Ga1 In2 Sb3 (space group I-4m2) by r2SCAN → a 4.531 Å, lattice parameter c 19.32 Å, crystal density 5.567 g/cm3, mean nearest-neighbor separation 2.759 Å
In1 Y2 (space group P63/mmc), uniaxial strain ε = +1.2% along [1-100] by r2SCAN → a 5.430 Å, lattice parameter c 6.769 Å, crystal density 5.679 g/cm3, mean nearest-neighbor separation 3.204 Å, minimum first-shell distance around Y 3.113 Å, maximum first-shell bond length around yttrium 3.604 Å [expt.: unstrained In1 Y2 (P63/mmc): a = 5.36, c = 6.765 Å (powder)]
LaNiSb2 (space group P4/nmm) by r2SCAN → a 4.422 Å, lattice parameter c 10.08 Å, crystal density 7.428 g/cm3, mean nearest-neighbor separation 2.875 Å, minimum first-shell distance around La 3.295 Å, maximum first-shell bond length around lanthanum 3.690 Å
Bi4 Sb1 Sc5 (space group Immm) by r2SCAN → a 4.229 Å, unit-cell parameter b 5.984 Å, lattice parameter c 21.18 Å, crystal density 7.327 g/cm3, mean nearest-neighbor separation 2.980 Å